Calculated properties

DFT (PBEsol) predicts that HfRuP (P-62m) has a cell volume per atom of 14.6 A^3/atom. As measured, BaTiO3 (Pm-3m) has a volume of 13.61 Å³/atom (diffraction). PET-MAD-S 1.6 (machine-learned potential) predicts that cubic perovskite BaTiO3 has a cell volume per atom of 12.7 A^3/atom. PW91 gives C3 Hf1 Ta2 (#71) a cell volume per atom of 11.6 A^3/atom. SevenNet-0 (machine-learned potential) gives C1 N3 Nb4 (#47) a cell volume per atom of 11.2 A^3/atom. Experimentally, unstrained InSb (F-43m) has a volume of 33.98 Å³/atom (diffraction). DFT (PBE) predicts that InSb-I (under biaxial strain of +2% in the (111) plane) has a cell volume per atom of 37.6 A^3/atom. DFT (PBEsol) predicts that N2 O8 Zn3 (#14) has a cell volume per atom of 9.8 A^3/atom. SevenNet-l3i5 (machine-learned potential) predicts that Fe1 Sb1 (#63) (under biaxial strain of -2.4% in the (001) plane) has a cell volume per atom of 17.0 A^3/atom. DFT (r2SCAN) gives TaNb2C3 (C2/m) (C2/m order with 39% unlike pairs) a cell volume per atom of 11.2 A^3/atom. DFT (PBEsol) predicts that Hf1 O6 Sr2 Ti1 (#123) (+1.5% [110] uniaxial strain) has a cell volume per atom of 13.0 A^3/atom. rev-vdW-DF2 gives ordered HgS0.5Se0.5 (#38) a cell volume per atom of 23.7 A^3/atom. DFT (PBEsol) predicts that N7 Nb4 Ta3 (#12) (pressurized to 6 GPa) has a cell volume per atom of 10.3 A^3/atom. Experimentally, unstrained F6 Ge1 K2 (P-3m1) has a volume of 14.13 Å³/atom (diffraction). DFT (r2SCAN) predicts that F6 Ge1 K2 (#164) (+1% [0001] uniaxial strain) has a cell volume per atom of 14.0 A^3/atom. In experiments on As1 Mg1 Na1 (P4/nmm), the volume is 23.18 Å³/atom (diffraction). DFT (r2SCAN) predicts that As1 Mg1 Na1 (#129) has a cell volume per atom of 22.9 A^3/atom. Experiment gives Ag2O (Pn-3m) a volume of 17.50 Å³/atom (diffraction). PBE+D4 predicts that hexagonal Ag2O has a cell volume per atom of 14.1 A^3/atom. MACE-MPA-0 (machine-learned potential) predicts that Hf2 O8 Ti1 Zr1 (#12) has a cell volume per atom of 10.7 A^3/atom. When InP (F-43m) is measured, the volume is 25.03 Å³/atom (diffraction). DFT (PBE) predicts that wurtzite InP (#186) has a cell volume per atom of 26.4 A^3/atom. As measured, CsCoCl3 (P63/mmc) at ambient pressure has a volume of 27.09 Å³/atom (diffraction). DFT (PBEsol) predicts that CsCoCl3 (P63/mmc) (at 1 GPa) has a cell volume per atom of 24.1 A^3/atom. DFT (PBE) predicts that CrCoCuPb (F-43m) (remark: doubtful) has a cell volume per atom of 15.2 A^3/atom. Experiment gives unstrained CoSi2 (Fm-3m) a volume of 12.87 Å³/atom (diffraction). GFN1-xTB (tight binding) gives CaF2-type CoSi2 (under biaxial strain of -1.5% in the (110) plane) a cell volume per atom of 13.5 A^3/atom. In experiments on Ge1 Hf1 O4 (I41/a), the volume is 10.34 Å³/atom (diffraction). DFT (PBEsol) predicts that Ge1 Hf1 O4 (#65) has a cell volume per atom of 10.9 A^3/atom. WC gives Cd4 Mn1 S5 (#160) a cell volume per atom of 24.3 A^3/atom. DFT (PBE) gives AuScTe2 (R3m) a cell volume per atom of 34.3 A^3/atom. Measurements on unstrained BN (P63/mmc) find a volume of 9.04 Å³/atom (diffraction). r²SCAN+rVV10 predicts that h-BN (under biaxial strain of -0.75% in the (0001) plane) has a cell volume per atom of 8.7 A^3/atom. DFT (PBE) gives Ge6 Si1 Sn5 (#157) (under biaxial strain of +2% in the (0001) plane) a cell volume per atom of 29.4 A^3/atom.